Calculated properties

Crystal; Symmetry; Case; Method; Remark; Result; lab value
S4VZr; -; 2D sheet; HSEsol; -; magnetic moment per atom 0.17 Bohr magnetons per atom; -
trigonal C2NbSi; P3m1, trigonal; Ga-for-Si substitution (Ga_Si) (site 2 of 4), doped with 8.33% gallium; DFT (PBE); doubtful: the average over energy may be far from the value at the Fermi level itself, and can even change the other way; DOS within ~0.4 eV of EF 0.211 states/eV per atom; -
trigonal GaInSSe; P3m1, trigonal; Sb-for-S substitution (Sb_S) (next to 3 Ga), doped with 25% antimony; DFT-LDA; doubtful; "total spin magnetic moment of the cell 0.190 Bohr magnetons; largest on-site spin moment 0.065 Bohr magnetons"; -
B2 IrLu; -; -; r2SCAN meta-GGA; doubtful: the average over energy may be far from the value at the Fermi level itself, and can even change the other way; DOS within ~0.4 eV of EF 0.345 states/eV per atom; -
InAlPAs; P3m1; -; r2SCAN+D3(BJ); -; "Hill shear modulus 37.56 GPa; isotropic Young's modulus in the Voigt–Reuss–Hill (VRH) scheme 96.29 GPa; elastic stiffness coefficient c11 126.2 GPa; elastic stiffness coefficient c12 51.07 GPa; elastic stiffness coefficient c13 38.17 GPa; elastic stiffness coefficient c33 155.5 GPa"; -
monoclinic BiSb3Te6; Cm, monoclinic; P-for-Te substitution (P_Te) (site 4 of 6), substitution level 1/18; PBE+D3(BJ); -; "lattice parameter a 7.381 Å; unit-cell parameter b 4.259 Å; unit cell dimension c 20.08 Å; mean dopant–neighbour distance over the 3 closest atoms 2.657 Å; lattice volume change on a per-atom basis -2.349 %"; -
cubic Mg4O8PbSn; F-43m, cubic; -; SevenNet-l3i5 (machine-learned potential); -; B0 121 GPa; -
rock-salt FNa; Fm-3m, cubic; Pb-for-Na substitution (Pb_Na), substitution level 1/16; mBJ; -; "total spin magnetic moment of the cell 1 Bohr magnetons; largest on-site spin moment 0.403 Bohr magnetons"; -
rhombohedral BGaNSb; R3m, rhombohedral; -; DFT-LDA; doubtful: it includes the strain energy of another functional's geometry; formation energy from the elements -0.07 eV atom⁻¹; -
monoclinic AsB5GaSb5; Cm, monoclinic; -; r2SCAN meta-GGA; -; formation energy from the elements 0.28 eV atom⁻¹; -
tetragonal ClCsFRb; P4mm, tetragonal; neutral F-site vacancy (V_F), 32-atom supercell; DFT (PBE); -; largest atomic shift in the host crystal 1.172 Å; -
L12 NbZn3(111) surface; Pm-3m, cubic; 6.8 Å thick film; DFT (PBEsol); -; DOS within ~0.2 eV of EF 0.966 states/eV per atom; -
hcp Y; P63/mmc; (10-10) surface, 9.3 Å film; DFT (PBE); doubtful: it includes the strain energy of another functional's geometry; surface energy per unit area 0.99 J m-2; -
L12 Fe3Pt; Pm-3m; -; DFT (PBE); -; "DOS within ~0.2 eV of EF 1.077 states/eV per atom; spin polarization near EF -47.56 %; largest on-site spin moment 2.657 Bohr magnetons"; ordered moment = 2.7 μB (for Fe)
Ga4P2AsSb; Amm2; Ge substituting for As, 1 in 4; SevenNet-l3i5 (machine-learned potential); -; energy of substitution 0.65 eV; -
RhCu2Al2; R3m; Si substituting for Al (next to 6 Al, 3 Cu and 3 Rh), 12.5% Si; r2SCAN meta-GGA; -; "lattice parameter a 2.753 Å; unit cell dimension c 30.39 Å; mean dopant–neighbour distance over the 12 closest atoms 2.634 Å; lattice volume change on a per-atom basis -0.435 %"; -